First-principles data

| Formula | Space group | System | Method | Remark | Result | experiment |
|---|---|---|---|---|---|---|
| InGaSTe | P-3m1 | - | HSE06+D3(BJ) | - | lowest optical phonon frequency at Γ (imaginary shown as negative) 24.47 cm^-1 | - |
| indium(III) sulfide | C2/m | - | DFT (PBEsol) | without LO-TO splitting | highest phonon wavenumber at q = 0 (without LO–TO splitting) 303 cm^-1 | In2S3 (beta, I41/amd): highest zone-centre phonon = 368 cm⁻¹ (300 K, Raman) |
| TiMoS2Te2 | P-6m2 | - | r²SCAN+rVV10 | - | magnetic moment 0.02 μ_B/atom | - |
| SrSn2Se3 | P-3m1 | - | DFT (PBEsol) | - | B_0 52 GPa | - |
| 2H-gallium phosphide | - | under an applied pressure of 1 GPa | WC | - | mean atomic volume 20.3 Å3/atom | GaP (F-43m) at ambient pressure: volume = 20.24 Å³/atom (diffraction) |
| LiLa2NbO6 | P2_1/c | biaxial ε_∥ = -1%, (001) plane | DFT (r2SCAN) | - | cell length a 5.564 Å; lattice parameter b 5.720 Å; lattice parameter c 9.739 Å; density 6.162 g/cc; mean distance to the closest neighbouring atom 2.080 Å; shortest Nb–neighbor distance in the first coordination shell 1.979 Å | LiLa2NbO6 (P21/c): a = 5.603, b = 5.763 Å (3.5 K, neutron powder diffraction, on the paper's own axes) |
| MgCd2HgSe4 | P3m1 | in the MgCd2HgS4 lattice | hybrid DFT (HSE06) | - | calculated bandgap 1.49 eV | - |
| CsInS2 | R-3m | - | DFT (r2SCAN) | - | static dielectric constant 13.2 | - |
| Sn3SiO8 | R-3 | - | DFT (PBEsol) | - | formation energy from the elements -1.84 eV per atom | - |
| ZrTi3C2S2 | P3m1 | - | DFT (PBEsol) | - | lowest optical phonon frequency at Γ (imaginary shown as negative) 137.8 cm^-1; phonon-limited in-plane resistivity ρ_ab at room temperature 13.62 micro-ohm cm; phonon resistivity ρ_ph parallel to c at room temperature 20.71 micro-ohm cm; λ 0.107; 300 K electron mean free path 21.20 nm | - |
| AuInS2 | P4_2/m | - | DFT (PBEsol) | - | electron band mass 0.91 m_e | - |
| CaZrHf2O7 | C2 | - | MACE-MPA-0 (machine-learned potential) | - | mean atomic volume 15.9 Å3/atom | - |
| LuMn2O6 | P-31m | - | DFT (r2SCAN) | - | mean atomic volume 10.8 Å3/atom | - |
| Ti3InN | Pm-3m | - | DFT (r2SCAN) | - | mean atomic volume 14.6 Å3/atom | - |
| HgGa2S2Se2 | C2 | - | DFT (r2SCAN) | - | static dielectric constant 12.0 | - |
| La2GeSi | Amm2 | - | DFT (r2SCAN) | - | λ 0.495; 300 K electron mean free path 3.197 nm | - |
| MnCuGa | P63/mmc | - | DFT (r2SCAN) | - | magnetic moment 1.20 μ_B/atom | - |
| ZrRu2Si2 | I4/mmm | - | DFT (PBEsol) | - | B_0 203 GPa | - |
| ordered Zr0.5Ti0.5N | Pmma | - | hybrid DFT (HSE06) | - | calculated bandgap 0.00 eV | - |
| SnCd3SSe3 | R3m | under an applied pressure of 1 GPa | DFT (PBEsol) | - | mean atomic volume 22.2 Å3/atom | - |
| Ca2Rh3Pt2B4 | Fmmm | - | DFT (PBEsol) | - | B_0 169 GPa | - |
| Al8As5Sb3 | R3m | - | HISS | - | calculated bandgap 1.45 eV | - |
| thallium cobalt trichloride | P6_3/mmc | (10-10) plane strained biaxially by -2.4%, remaining dimensions unchanged | DFT (PBEsol) | - | magnetic moment 0.59 μ_B/atom | - |
| K2OsZnC6N6 | Fm-3m | - | DFT (PBEsol) | - | median photon energy of the optical transitions 7.597 eV | - |